* Ni2Al3 (space group I4/mmm), uniaxial strain ε = +2.4% along [100]: LDA computed band gap 0.00 eV
* TaAu3 (space group Pmmn), on the lattice of ZrAu3: HSE06 DOS near E_F (about ±0.2 eV) 0.251 states/eV per atom
* Heusler Co2MnGa, (001)-plane biaxial strain: +2.4%: PBEsol computed band gap 0.00 eV [experiment: unstrained Co2MnGa (L2_1 full Heusler, Fm-3m): band gap 0 eV (metallic, no gap)]
* HfCuSn (space group P-62m): PET-OMat-S (machine-learned potential) (remark: without LO-TO splitting) maximum zone-center phonon frequency (no LO-TO splitting) 211 cm^-1
* Ba4TeSI2 (space group Imma): MACE-MPA-0 (machine-learned potential) V/N 40.9 Å3/atom
* AgAlS2 (space group P3m1), -1% uniaxial strain along [11-20]: WC computed lowest direct band-gap energy E_dir 1.729 eV [experiment: unstrained AgAlS2 (I-42d): band gap 3.13 eV (single crystal, room-temperature gap)]
* Pt4Cu3AgPb8 (space group P-3m1): MACE-MPA-0 (machine-learned potential) stiffness matrix element C44 16.85 GPa, Poisson's ratio ν_H in the Hill approximation 0.350, polycrystalline longitudinal elastic wave velocity v_l 2.565 km/s, S-wave velocity of the polycrystalline material 1.233 km/s, Debye temperature from elastic constants 144.7 K
* CoPt3 (space group Pm-3m), (110)-plane biaxial strain: -1%: MEAM (force field) strain energy E_s 3.088 meV atom⁻¹, direction-averaged in-plane stress σ_ip (positive for tension) -3.444 GPa